DFT results

## PdZnAl6 in Pmmm, neutral O interstitial, 32-atom cell
PBEsol results
largest shift of a host atom: 0.140 Å

## ScPdZn in #63, (100) facet, 8.5 Å thick
r2SCAN results
surface energy: 1.5 J/m²

## niobium oxydiiodide in #5
optB86b-vdW results
remark: doubtful: it includes the strain energy of another functional's geometry
formation energy: -1.6 eV per atom

## Cu2InAlO4 in P-3m1, neutral Cu-on-In antisite, 32-atom cell
PBEsol results
remark: doubtful: the moment doesn't fit the electron count, so bands are partly filled on this k-mesh
net spin moment of the cell: 1.658 μB
largest spin moment on one atom: 0.686 μB

## CoPtSi₂ in #31, Ga_Pt defect, 1 out of 8
PBEsol results
lattice constant a: 3.424 Å
lattice constant b: 5.285 Å
lattice constant c: 5.828 Å
mean distance from the doped site to its 10 nearest neighbours: 2.571 Å
change in volume per atom: 0.055 %

## CoAg in P-6m2, (11-20) surface, 4.0 Å film
PBEsol results
mean distance to the nearest neighbour: 2.433 Å
distance between the film's outermost nuclei: 2.882 Å
shortest distance between two atoms: 2.081 Å

## silver monoxide in #131, (101) facet, 11.1 Å thick
PBEsol results
density of states within about 0.2 eV of the Fermi level: 0.497 states/eV per atom

## CaCdC2O6 in R-3
MACE-MPA-0 (machine-learned potential) results
energy of mixing from CaCO3 and CdCO3 in the R-3c structure: 5.114 meV/atom

## Sc₂MnAlC in #123
revTPSS results
remark: doubtful: it includes the strain energy of another functional's geometry
energy of mixing from Mn3AlC and Sc3AlC in the Pm-3m structure: 11.48 meV/atom

## CdP2 in Pna21, neutral Cd vacancy, 24-atom cell, P-rich
r2SCAN results
formation energy: 2.4 eV

## bismuth oxyselenide in #139
PET-OMAD-S (machine-learned potential) results
volume: 18 Å³ per atom
experimental value: volume = 18.49 Å³/atom (diffraction)

## lithium nitride hydride in #88, (001) facet, 12.3 Å thick
r2SCAN results
ionization energy: 2.4 eV

## ilmenite nickel titanium oxide in #148, (0001) facet, 9.2 Å thick
PBE results
largest spin moment on one atom: 1.527 μB

## Ga₆P₅As in #8, Sn_Ga defect (site 5 of 6), 1 out of 18
PBE results
lattice constant a: 13.28 Å
lattice constant b: 3.926 Å
lattice constant c: 11.17 Å
mean distance from the doped site to its 4 nearest neighbours: 2.603 Å
change in volume per atom: 1.343 %

## Hf2ZrMoPb2 in C2/m, neutral Pb-on-Hf antisite, 36-atom cell
PBEsol results
density of states within about 0.4 eV of the Fermi level: 0.631 states/eV per atom

## Hf₃ZrS₈ in #164, 2D sheet, layer number N = 1
PBE0@PBE results
ionization energy: 7.3 eV